## LaCuOSe (lanthanum copper oxyselenide) (space group P4/nmm)
rev-vdW-DF2 results
unit-cell edge length a: 4.055 angstrom
cell length c: 8.715 angstrom
experiment: a = 4.067, c = 8.801 Å